Computed values

compound & space group & case & expt. & functional & remark & calculated band gap [eV] \\
\hline
tetragonal ZrNbCN(110) & No. 123 & 9.1 Å thick layer & - & DFT (PBE) & - & 0.0 \\
CuPt-ordered InGaSb$_2$(11$\bar{2}$0) & - & 11.2 Å thick layer & bulk Ga0.5In0.5Sb (alloy, F-43m): band gap = 0.34 eV & PBE0+D4 & - & 1.6 \\
rhombohedral zinc silicon nitride (ZnSiN$_2$) & No. 160 & (11$\bar{2}$0) facet, 6.1 Å thick layer & - & DFT (PBE) & - & 1.4 \\
tetragonal IrPt$_3$ & No. 123 & - & - & DFT-LDA & - & 0.0 \\
orthorhombic PtPdGeSi(100) & No. 31 & 7.2 Å thick layer & - & DFT-LDA & - & 0.0 \\
In$_5$GaTe$_6$ & - & sheet & - & DFT (PBE) & - & 1.6 \\
Ga3PAs2 & P3m1 & - & - & HSE06@PBE & - & 1.7 \\
rhombohedral Al$_8$P$_4$Sb$_3$As & No. 160 & - & - & HSE06@PBE & - & 1.2 \\
orthorhombic Na$_2$CdCl$_4$(010) & No. 55 & 17.7 Å thick layer & - & DFT (PBEsol) & - & 3.8 \\
monoclinic Cs$_2$Ag$_4$Cl$_4$IBr & No. 6 & - & - & DFT (PBEsol) & - & 2.1 \\
rutile MnF2 & P42/mnm & (001) surface, 9.9 Å film & bulk MnF2 (rutile, P42/mnm): band gap = 9.0 eV & HSE03 & not the ground state & 3.3 \\
tetragonal MoGeSi(110) & No. 107 & 11.6 Å thick layer & - & WC & - & 0.0 \\
BiGeSbTe4 & R3m, rhombohedral & - & BiGeSbTe4 (trigonal, R-3m): band gap = 0.2 eV & HSE06 hybrid DFT & - & 0.8 \\
CdZnS2 & R3m & (11-20) surface, 5.9 Å film & - & HSE06 hybrid DFT & - & 3.2 \\
NaCl-type barium oxide(001) & - & 11.2 Å thick layer & bulk BaO (NaCl structure, Fm-3m): band gap = 3.98 eV (2 K, direct, at X) & HSE06@PBE & - & 3.3 \\
trigonal InGa$_2$PAs$_2$(11$\bar{2}$0) & No. 156 & 4.1 Å thick layer & - & PBE0 & - & 3.0 \\
trigonal BaNa$_2$S$_2$(11$\bar{2}$0) & No. 164 & 11.4 Å thick layer & - & DFT (PBE) & - & 2.3 \\
hexagonal tungsten disulfide (WS$_2$) & No. 194 & - & band gap = 1.35 eV (indirect, bulk) & r2SCAN meta-GGA & - & 1.0 \\
Mg5S3Se2 & R3m & (11-20) surface, 6.2 Å film & - & rSCAN & - & 3.4 \\
AuBi2 & - & (111) film, about 8 Å thick, with Sb for the outermost Bi & - & DFT (PBE) & - & 0.0 \\
beta-zirconium diiodide & - & - & band gap = 0.1 eV (β (WTe2 type), approximate, electrical) & HSE06@PBE & - & 0.6 \\
AuGa & Pnma & (001) surface, 6.5 Å film & bulk AuGa (Pnma): band gap = 0 eV (a metal, no gap) & optB88-vdW & - & 0.0 \\
trigonal Zr$_2$Sn$_3$S$_5$Se$_5$ & No. 156 & - & - & B3LYP & - & 1.5 \\
orthorhombic HInO$_2$(100) & No. 31 & 6.6 Å thick layer & HInO2 (Pmn21): optical gap = 3.7 eV (at an unstated temperature, by diffuse reflectance, on a powder) & AM05 & - & 1.7 \\